Calculations on orthorhombic AuCuHf₂Sc₄ (space group Pmmm) (1 + 1 superlattice) with r2SCAN yield an enthalpy of formation of -0.24 eV/atom.
Calculations on orthorhombic Co₂GeSiTi₂ (space group Pmc2₁) (4 + 4 superlattice) with HSEsol yield a volume per atom of 12.7 Å³/atom.
With PBEsol, we obtain for orthorhombic AlFePRu (space group Pmm2) (2 + 2 superlattice) a D_calc of 6.921 g/cm^3, a ⟨dNN⟩ of 2.343 Å, a lattice parameter along the a axis of 2.880 Å, a b lattice parameter of 5.039 Å, a lattice parameter c of 14.21 Å and a mean separation ⟨d⟩ between phosphorus and its 8 closest neighbors of 2.372 Å.
With MACE-MPA-0+D3(BJ) (machine-learned potential), we obtain for rock-salt OSr a modulus of rigidity (Hill average) of 60.97 GPa, a Young's modulus (Voigt–Reuss–Hill average) of 149.8 GPa, a single-crystal elastic constant C11 of 188.3 GPa, a single-crystal elastic constant C12 of 43.66 GPa, a single-crystal elastic constant C44 of 54.40 GPa and a Poisson's ratio (Hill) of 0.228. When it is measured, the shear modulus is 58.7 GPa, the Young's modulus is 143 GPa (cubic, polycrystal, 293 K), the C11 is 160.1 GPa (cubic, single crystal, 300 K), the C12 is 46 GPa (298 K), the C44 is 56 GPa (NaCl type, single crystal, 298 K) and the Poisson's ratio is 0.21 (cubic, polycrystal, 293 K).
Calculations on Zr2CuRh (space group Cmmm) (1 + 1 superlattice) with BEEF-vdW yield a volume per atom of 17.9 Å³/atom.
Calculations on trigonal As₂GaIn (space group P3m1) (2 + 2 superlattice) with HSE06 yield a volume per atom of 25.6 Å³/atom.
With MACE-MPA-0 (machine-learned potential), we obtain for tetragonal Co₂Ge₂Hf (space group I4/mmm) a bulk modulus B of 172 GPa.
Calculations on hexagonal Fe₃Ir (space group P6₃/mmc) with SevenNet-0 (machine-learned potential) yield a volume per atom of 12.1 Å³/atom.
Calculations on orthorhombic NbO₄Ru (space group Cmmm) (1 + 1 superlattice) with MACE-MPA-0 (machine-learned potential) yield a volume per atom of 11.7 Å³/atom.
Calculations on rhombohedral SnTe₂Zn (space group R3̄m) (1 + 1 superlattice) with HSE06 yield a theoretical bandgap energy of 0.00 eV.
Calculations on MgZnC (space group P4/nmm) (3 + 3 superlattice) with HSE06+BSE yield a median optical transition energy E_med of 3.950 eV.
Calculations on monoclinic Bi₂CuFe₃Sb₂Te₄ (space group Pm) (1 + 1 superlattice) with HISS (remark: not the ground state) yield a theoretical bandgap energy of 0.00 eV.
With PBEsol, we obtain for eta carbide (CFe₂) a volume per atom of 9.1 Å³/atom.
Calculations on rock-salt InSb (space group Fm-3m) with vdW-DF-cx yield a bulk modulus B of 53 GPa. Experimentally, InSb (F-43m) has a bulk modulus of 46.2 GPa.
Calculations on trigonal Cd₂SSe (space group P3m1) (3 + 3 superlattice) with HSE06 yield a D_calc of 5.119 g/cm^3, a ⟨dNN⟩ of 2.591 Å, a lattice parameter along the a axis of 4.258 Å, a lattice parameter c of 20.82 Å, a mean separation ⟨d⟩ between selenium and its 4 closest neighbors of 2.641 Å and a mean separation ⟨d⟩ between sulfur and its 4 closest neighbors of 2.572 Å.
With MACE-MPA-0 (machine-learned potential), we obtain for MnSnNi6 (space group P4/mmm) (1 + 1 superlattice) a bulk modulus B of 179 GPa.
With r2SCAN, we obtain for hexagonal KNaSe₄Yb₂ (space group P6̄m2) (1 + 1 superlattice) a volume per atom of 26.5 Å³/atom.
With WC, we obtain for rhombohedral AlIrTa₃Zr₃ (space group R3) (1 + 1 superlattice) a density of states N(E) averaged over approximately EF ± 0.4 eV of 0.738 states/eV per atom.
Calculations on tetragonal AlCr₄InMn₆ (space group P4/mmm) (1 + 1 superlattice) with WC yield a density of states N(E) averaged over approximately EF ± 0.4 eV of 0.955 states/eV per atom.
Calculations on LaPdGaN (space group P4/nmm) with PET-OMat-S (machine-learned potential) yield an enthalpy of formation of -0.98 eV/atom.
Calculations on cubic LaOs₄Y (space group F4̄3m) (1 + 1 superlattice) with PET-MAD-S 1.6 (machine-learned potential) yield a highest Gamma-point phonon wavenumber of the calculated cell of 166.9 1/cm.
With r2SCAN, we obtain for LaYPt4Ga4 (space group P4/nmm) (2 + 2 superlattice) an enthalpy of formation of -1.07 eV/atom.
With MS-PBEl, we obtain for tetragonal Hf₂RhRu (space group P4/mmm) (3 + 3 superlattice) (remark: doubtful: the cells may differ in a second way, such as a distortion that only some of them made, so their differences needn't come from the stated change) a density of states N(E) averaged over approximately EF ± 0.4 eV of 0.586 states/eV per atom.
With r2SCAN, we obtain for hexagonal Cu₃MoNi₃Ta (space group P6̄m2) (1 + 1 superlattice) an enthalpy of formation of 0.12 eV/atom.